Calculations on a (100) slab of Pb₃S₂Se in C2/m, No. 12 (19.3 Å film) with DFT-PBE yield a CBM depth below vacuum of 4.0 eV.
Calculations on a (101̄0) slab of hexagonal diamond (C) (10.8 Å film, hydrogen-capped) with r2SCAN+D4 yield a CBM depth below vacuum of 0.5 eV.
Calculations on the (11-20) surface of AgCuCl2 in P3m1 (3.9 Å film) with DFT-PBEsol yield a CBM depth below vacuum of 3.8 eV.
Calculations on a two-dimensional crystal of 1T-SnSSe (2 layers) with optB88-vdW (remark: doubtful) yield a CBM depth below vacuum of 5.8 eV.
With PBE+D3(BJ), we obtain for a (010) slab of Ca₂SnO₄ in Pbam, No. 55 (9.7 Å film) a CBM depth below vacuum of 2.6 eV.
With rSCAN, we obtain for a (110) slab of B3 MgSe (4.2 Å film) a CBM depth below vacuum of 3.1 eV.
As measured, HfO2 (phase not stated) has an electron affinity of 2.7 eV. With rev-vdW-DF2, we obtain for a (100) slab of HfO₂ in P4₂/nmc, No. 137 (8.9 Å film) a CBM depth below vacuum of 2.3 eV.
With PBE+D3(BJ), we obtain for a two-dimensional crystal of 3R-WS₂ in R3m, No. 160 (5 layers) (remark: doubtful) a CBM depth below vacuum of 3.9 eV.
With DFT (LDA), we obtain for a (110) slab of 3C-SiC in F4̄3m, No. 216 (4.6 Å film, hydrogen-capped) a CBM depth below vacuum of 2.8 eV.
Calculations on the (100) surface of CdZn4Se5 in I-4m2 (8.2 Å film) with DFT (LDA) yield a CBM depth below vacuum of 4.2 eV.
With DFT (LDA), we obtain for a (100) slab of B₃N₂As in Imm2, No. 44 (7.1 Å film) a CBM depth below vacuum of 4.5 eV.
Calculations on a (001) slab of rock-salt NaH (21.5 Å film) with DFT-PBE yield a CBM depth below vacuum of 0.8 eV.
Calculations on a two-dimensional crystal of Bi₅SbTe₉ with DFT-PBEsol yield a CBM depth below vacuum of 4.4 eV.
Calculations on the (11-20) surface of Pb3SSeTe in P3m1 (6.6 Å film) with DFT-r2SCAN yield a CBM depth below vacuum of 3.9 eV.
Experimentally, InAs (F-43m) has an electron affinity of 4.9 eV. With DFT-PBE, we obtain for the (11-20) surface of wurtzite InAs in P63mc (4.3 Å film) a CBM depth below vacuum of 3.4 eV.
With HSE06@PBE, we obtain for the (100) surface of InGaS2 in Pmn21 (3.8 Å film) a CBM depth below vacuum of 4.2 eV.